Computed values

* MnP-type FeP: PBEsol largest spin moment on one atom 0.582 μB; vs experiment: ordered moment 0.46 μB (MnP-type orthorhombic, helimagnetic, for Fe, neutron diffraction)
* trigonal ordered Ga0.75Al0.25P in P3m1, +2% uniaxial deformation along [0001], cell otherwise fixed: rSCAN hole mass (harmonic mean over directions) 0.296 m_e, energy relative to the unstrained cell 4.812 meV/atom, uniaxial stress, positive in tension 3.783 GPa
* NaSr3BiO6 in R-3c, +2.4% uniaxial strain along [1-100]: PBE energy relative to the unstrained cell 2.464 meV/atom, uniaxial stress, positive in tension 2.232 GPa
* Sn3Si in P63mc: GFN1-xTB (tight binding) (remark: without LO-TO splitting) top optical phonon 347 cm-1
* monoclinic YSc4GaN6 in Cm, biaxial ε∥ = -0.5%, (100) plane: r2SCAN mean electron mass 0.30 m_e
* monoclinic La3SmFe4O12 in Pm: PBE+U volume 12.4 Å³/atom
* monoclinic TiMoTe4 in C2/m, -1% uniaxial strain parallel to [010]: rev-vdW-DF2 lattice constant a 28.14 Å, lattice constant b 3.558 Å, lattice constant c 6.348 Å, density 7.013 g/cm³, mean distance to the nearest neighbour 2.741 Å, shortest distance from Ti to its first shell of neighbours 2.752 Å
* zinc blende CdS in F-43m: r2SCAN bulk modulus 61 GPa; vs experiment: CdS (wurtzite, P63mc): bulk modulus 62 GPa (298 K)
* Nb4AsP3 in C2: PBEsol (remark: doubtful) density of states within about 0.2 eV of the Fermi level 0.115 states/eV per atom
* NaCl-type YBi: PW91 density of states within about 0.2 eV of the Fermi level 0.149 states/eV per atom
* monoclinic Hf3CN2 in C2/m, C2/m ordered phase, 44% dissimilar pairs: r2SCAN lattice constant a 10.69 Å, lattice constant b 3.222 Å, lattice constant c 9.106 Å, density 13.48 g/cm³, mean distance to the nearest neighbour 2.253 Å, β of the conventional cell 115.3 °
* wurtzite GaN in P63mc: PBE+D3(BJ) mean electron mass 0.16 m_e; vs experiment: electron mass 0.2 m_e (wurtzite, at band edge)
* MgO in Fm-3m, -1.5% biaxial strain in the (111) plane: PBEsol (remark: without LO-TO splitting) top optical phonon 418 cm-1; vs experiment: unstrained MgO (rocksalt, Fm-3m): highest zone-centre phonon 396 cm⁻¹ (single crystal, 300 K, infrared spectroscopic ellipsometry)
* orthorhombic VMnZn in Ama2: PET-OMat-S (machine-learned potential) (remark: without LO-TO splitting) top optical phonon 343 cm-1
* rhombohedral ordered Sc0.8Al0.2N in R-3m: PBE density 4.209 g/cm³, mean distance to the nearest neighbour 2.209 Å, lattice constant a 3.142 Å, lattice constant c 38.32 Å, mean distance from the Al site to its 6 nearest neighbours 2.138 Å
* triclinic HfPbSi2N4O2 in P1: PBE (remark: doubtful) hole mass (harmonic mean over directions) 1.363 m_e
* tetragonal WP in I41md: RPBE density of states within about 0.2 eV of the Fermi level 0.528 states/eV per atom, mean Fermi velocity 4.769 10⁵ m/s
* trigonal AlSbO4 in P3221: PBEsol lowest optical phonon at the zone centre (negative if imaginary) 21.73 cm⁻¹, mean electronic relative permittivity 3.070, long-wavelength refractive index (mean over directions) 1.752, birefringence (extraordinary less ordinary index) 0.022
* rhombohedral MgAl in R-3m, +1.5% uniaxial strain parallel to [1-100]: MS2 density of states within about 0.2 eV of the Fermi level 0.412 states/eV per atom, mean Fermi velocity 11.48 10⁵ m/s
* orthorhombic ordered Hf0.5Zr0.5O2 in Pmmn: MACE-MPA-0 (machine-learned potential) volume 11.5 Å³/atom
* wurtzite ZnSe: HSE03 calculated smallest direct gap 2.359 eV; vs experiment: band gap 2.8 eV (wurtzite)
* Cd4Se3Te in P3m1: Stillinger-Weber (force field) volume 29.2 Å³/atom
* cubic MnPtNi6 in Fm-3m, +2.25% uniaxial strain parallel to [001]: PBEsol volume 11.4 Å³/atom
* B1 AlAs: PET-MAD-S 1.6 (machine-learned potential) energy of formation -0.26 eV/atom; vs experiment: AlAs (F-43m): formation enthalpy -29 kcal/mol